Computed values

BaLaHf2O5 (P4/mmm) was studied in MACE-MPA-0 (machine-learned potential), where its volume equals 15.3 Å³ per atom. K2CdSnS4 (I-42m) (+1% biaxial strain in the (110) plane) was studied in DFT (LDA), where its volume equals 23.8 Å³ per atom. ZnInAsSe (R3m) was studied in WC, where its volume equals 26.1 Å³ per atom. Within AM05, Mg2Pb3 (R-3m) is found to have a volume of 27.3 Å³ per atom. Within MACE-MPA-0 (machine-learned potential), Ga5P3As2 (Cm) (at 3 GPa) is found to have a volume of 21.1 Å³ per atom. Within DFT (r2SCAN), Sc2HfRu2 (P-3m1) is found to have a volume of 19.4 Å³ per atom. MgCoGe (P4/nmm) (+0.75% biaxial strain in the (001) plane) was studied in HISS, where its volume equals 15.2 Å³ per atom. Within r²SCAN+D3(BJ), CN (Pnnm) is found to have a volume of 6.1 Å³ per atom. Within PET-OMAD-S (machine-learned potential), Al3BN4 (P-43m) (at 3 GPa) is found to have a volume of 9.1 Å³ per atom. Within WC, Al6P5As (P-4m2) is found to have a volume of 20.9 Å³ per atom. Within PET-OMAD-S (machine-learned potential), Mg2AuCu (P4/mmm) is found to have a volume of 16.2 Å³ per atom. WTaRuNi (Pmmm) was studied in optPBE-vdW, where its volume equals 14.8 Å³ per atom. Zr4GaSiC2 (P-6m2) was studied in DFT-PBEsol, where its volume equals 16.2 Å³ per atom. Within DFT-PBEsol, CsAcTeSe (R3m) is found to have a volume of 40.8 Å³ per atom. Ca2ThTe3S (Amm2) was studied in SevenNet-0 (machine-learned potential), where its volume equals 35.3 Å³ per atom. MnFePtAl (F-43m) was studied in hybrid DFT (HSE06) (remark: doubtful: the run may have ended in a false, metastable or unconverged electronic or spin state), where its volume equals 14.3 Å³ per atom. AgCu5 (P-62m) was studied in DFT (r2SCAN), where its volume equals 12.5 Å³ per atom. Within DFT (r2SCAN), Ba2Sr2ZnCd (Amm2) is found to have a volume of 42.2 Å³ per atom. Within PET-OMat-S (machine-learned potential), Ga5As4Bi (Imm2) is found to have a volume of 25.6 Å³ per atom. AuCu (Pmmn) was studied in LAK, where its volume equals 15.9 Å³ per atom. Measurements on AuCu (P4/mmm) find a volume of 14.39 Å³/atom (diffraction). Ga2NSb (Pmc21) (+1.2% uniaxial strain along [100]) was studied in DFT (r2SCAN), where its volume equals 18.8 Å³ per atom. Ta3AlC2 MAX phase (+1.5% uniaxial strain along [0001]) was studied in MS-PBEl, where its volume equals 13.3 Å³ per atom. Measurements on unstrained Ta3AlC2 (P63/mmc) find a volume of 13.18 Å³/atom (293 K, diffraction). Within DFT-PBEsol, AgZnInSe3 (P1) is found to have a volume of 25.6 Å³ per atom. ZnGa2SnO6 (P-3m1) was studied in r²SCAN+D3(BJ)-ATM, where its volume equals 11.6 Å³ per atom.